DFT results

* rhombohedral LiScHf2O6 (R3): GW (G0W0@PBEsol) theoretical E_gap 6.85 eV
* cubic Rb3MnH6 (Fm-3m): PBEsol+DMFT maximum long-time d-shell magnetic moment in the paramagnetic phase 2.247 Bohr magnetons, highest instantaneous on-site magnetic moment of the d electrons 2.527 Bohr magnetons
* hexagonal Fe5Si (P-62m): GGA-PBEsol total magnetic moment per atom 0.73 μ_B/atom
* A15 V3Ge (Pm-3n), +5.4% shear strain between [110] and [001]: LDA+SOC theoretical E_gap 0.00 eV [observed: unstrained V3Ge (Pm-3n): band gap = 0 eV (a metal, no gap)]
* rhombohedral LaNiO3, +3% isotropic strain within the (0001) plane: BLYP mean density of states in a window of roughly ±0.2 eV centred on E_F 0.403 states/eV per atom
* FePt5 (C2/m), -1% biaxial strain in the (100) plane: GGA-PBEsol average volume per atom 14.5 Å³ per atom
* rhombohedral Mg4HgS5 (R-3m): GGA-PBEsol E_f -1.17 eV per atom
* hexagonal U3RuRh2Sn3 (P-6), under biaxial strain of +1.5% in the (0001) plane, other dimensions fixed: optB88-vdW total magnetic moment per atom 0.62 μ_B/atom
* tetragonal Ta3PdIr2 (P4/mmm): SOGGA11 E_f -0.55 eV per atom
* monoclinic Na2GaI3 (C2/m), Immm atomic arrangement: M05-2X theoretical E_gap 5.48 eV
* monoclinic Mn3Co2IrSi6 (C2/m): SevenNet-0 (machine-learned potential) bulk elastic modulus 188 GPa
* trigonal ZrMo2S8 (P-3m1): rev-vdW-DF2 E_f -0.60 eV per atom